Calculated properties

tetragonal perovskite BaTiO3, under uniaxial strain of -2% in the [100] direction
functional: DFT-r2SCAN
average volume per atom: 12.9 Å3/atom
experiment: unstrained BaTiO3 (P4mm): volume 12.86 Å³/atom (diffraction)

bcc Ta, P = 8 GPa
functional: EAM (force field)
average volume per atom: 17.4 Å3/atom
experiment: Ta (Im-3m) at ambient pressure: volume 18.06 Å³/atom (diffraction)

Sc2InGaO6 [R3]
functional: MACE-MPA-0 (machine-learned potential)
average volume per atom: 11.8 Å3/atom

α-PbO2-type SnO2
functional: rigid-ion Morse (force field)
average volume per atom: 11.8 Å3/atom
experiment: SnO2 (P42/mnm): volume 11.92 Å³/atom (diffraction)

LaIn6 [P4/nbm], -1.5% uniaxial strain along [100]
functional: PET-OMat-S (machine-learned potential)
average volume per atom: 27.9 Å3/atom

RbCaInP2 [P-4m2], +2.4% biaxial strain in the (001) plane
functional: PBEsol+D3(BJ)
average volume per atom: 32.7 Å3/atom

Cs2AgAsCl6 [P4/mmm]
functional: DFT-PBE
average volume per atom: 30.5 Å3/atom

KLiTa2O6 [R32]
functional: SevenNet-l3i5 (machine-learned potential)
average volume per atom: 12.4 Å3/atom

zinc-blende BP [F-43m]
functional: r2SCAN+D3(BJ)-ATM
average volume per atom: 11.6 Å3/atom
experiment: volume 11.68 Å³/atom (diffraction)

SrTiNi2Zn [Amm2], (001) in-plane biaxial strain of -2%
functional: DFT-PBEsol
average volume per atom: 17.4 Å3/atom

Mg2HgS2Se [P3m1]
functional: DFT (LDA)
average volume per atom: 23.8 Å3/atom

ScGaAl2Se6 [R3]
functional: DFT-PBEsol
average volume per atom: 21.5 Å3/atom